Simulation summary

formula, symmetry, case, experimental value, method, remark, result
CdSr₂TeO₆, C2/m, -, -, SevenNet-0+D3(BJ) (machine-learned potential), -, formation energy per atom -2.09 eV per atom
γ-vanadium dihydride, Fm3̄m, -, volume = 6.49 Å³/atom (diffraction), CHGNet 0.3.0 (machine-learned potential), -, V/N 6.1 Å^3/atom
SnCdSb₂, P3m1, 3 GPa, -, r²SCAN, -, electronic DOS in a window of about ±0.2 eV centered on the Fermi energy 0.204 states/eV per atom; mean Fermi velocity ⟨v_F⟩ 3.397 10⁵ m/s
AlCuPtRh, F4̄3m, 9 GPa, -, GGA-PBE, -, electronic DOS in a window of about ±0.2 eV centered on the Fermi energy 0.721 states/eV per atom; mean Fermi velocity ⟨v_F⟩ 3.837 10⁵ m/s
AlVC2, P3m1, "+2% uniaxial strain along [0001], other dimensions held", -, GGA-PBEsol, "doubtful: the average over energy may be far from the value at the Fermi level itself, and can even change the other way", electronic DOS in a window of about ±0.4 eV centered on the Fermi energy 0.356 states/eV per atom; spin polarisation of the electronic states near the Fermi level 8.89 %
PbCsBr₂I, Amm2, -, -, r²SCAN, -, V/N 44.8 Å^3/atom
Fe2Co2Al2O9, Pbam, -, -, r²SCAN, -, largest single-site spin moment (m_max) 3.990 μB
GeSb2Se4, -, "sheet, -0.8% biaxial strain in its plane", -, vdW-DF-cx, doubtful, electron affinity 4.59 eV
Na3As-type trisodium antimonide, -, "(0001)-plane biaxial strain: +1.5%, cell clamped out of plane", "Na3Sb (hexagonal, Na3As type, P63/mmc): band gap = 1.1 eV (n-type)", HSE, -, calculated smallest valence-to-conduction band gap at the same k-point 0.989 eV
TiWO5, Pmc21, +1% biaxial strain in the (001) plane, -, PET-OMAD-S (machine-learned potential), -, V/N 16.9 Å^3/atom
MoWS₃Se, P3m1, -1% equibiaxial strain in (0001), -, PBE+D3(BJ), -, V/N 17.6 Å^3/atom
Zn₄LaLiGe₄, P4mm, -3% uniaxial strain parallel to [110], -, TPSS, -, electronic DOS in a window of about ±0.2 eV centered on the Fermi energy 0.180 states/eV per atom
SiGe, Imm2, -, -, GGA-PBEsol, -, lattice constant a 3.923 angstrom; b lattice parameter 3.926 angstrom; unit-cell edge length c 16.58 angstrom; D_calc 3.930 g/cm^3; mean nearest-neighbor separation 2.387 angstrom
Ge₂VSbS₅, P3m1, -, -, rVV10, -, largest single-site spin moment (m_max) 1.801 μB
Ge₃C, P4̄m2, -, -, GGA-PBEsol, -, formation energy per atom 0.52 eV per atom
ReScC₂, P6₃/mmc, -, -, PET-OMat-S (machine-learned potential), -, lowest q = 0 optical phonon frequency ν_opt (minus sign if imaginary) 97.42 cm^-1